Crystal & Symmetry & Case & Method & Remark & Result & experimental value \\
\hline
trigonal KAg3CdC6N6 & P312 & - & r2SCAN & - & computed E_g (direct) 2.676 eV & - \\
triclinic Li2HPS4 & P1 & - & HSE06 & - & m_e* 1.14 m0 & - \\
orthorhombic dimanganese nitride (Mn2N) & Pnnm & - & PET-OMat-S (machine-learned potential) & - & formation energy from the elements -0.38 eV per atom & - \\
orthorhombic carbon disulfide (CS2) & Pnma & - & MACE-MPA-0+D3(BJ) (machine-learned potential) & doubtful: it relaxed to a cell whose proportions differ from the given one's by over 8%; without LO-TO splitting & top zone-centre optical mode 1532 cm^-1 & CS2 (Cmce): highest zone-centre phonon = 1530 cm⁻¹ (ATR infrared) \\
P4Ta2O11 & P-1 & - & r2SCAN & doubtful & m_e* 2.06 m0 & - \\
monoclinic C8H6Se2 & P2_1/c & at p = 3 GPa & PBEsol+D3(BJ) & - & atomic volume 9.8 Å^3/atom & - \\
tetragonal SrCrF4 & I4/mcm & collinear AFM, moments changing sign from one (101) plane to the next & r2SCAN & - & mass per unit volume 4.066 g cm⁻³; ⟨d_NN⟩ 2.057 angstrom & SrCrF4 (I-4c2): density = 4.11 g/cm³ (direct density measurement) \\
tetragonal Zr3Pt4As4 & I-42m & constrained to the Zr3Pt4Sb4 lattice & r2SCAN & - & stiffness matrix element C33 102.6 GPa; stiffness matrix element C44 40.22 GPa; Poisson's ratio (Hill) 0.293; speed of sound (longitudinal, polycrystalline) 3.591 km/s; transverse sound velocity v_t of the polycrystalline aggregate 1.945 km/s; θ_D^el 226.5 K & - \\
rhombohedral Nb2Co3Mo & R-3m & - & HSE06 & - & atomic volume 13.4 Å^3/atom & - \\
Cd3Hg2ZnTe6 & Cm & +3% biaxial strain in the (001) plane & PBEsol & - & energy difference ΔE with respect to the unstrained lattice 12.40 meV/atom; avg. in-plane stress (+ = tension) 2.024 GPa & - \\
rhombohedral PtAuPb2 & R-3m & - & WC & - & computed E_gap 0.00 eV & - \\
TiMo2Si3Ge3 & C2 & +2.4% uniaxial strain along [010] & PET-OMAD-S (machine-learned potential) & - & energy difference ΔE with respect to the unstrained lattice 6.405 meV/atom; uniaxial tensile stress (negative in compression) 5.838 GPa & - \\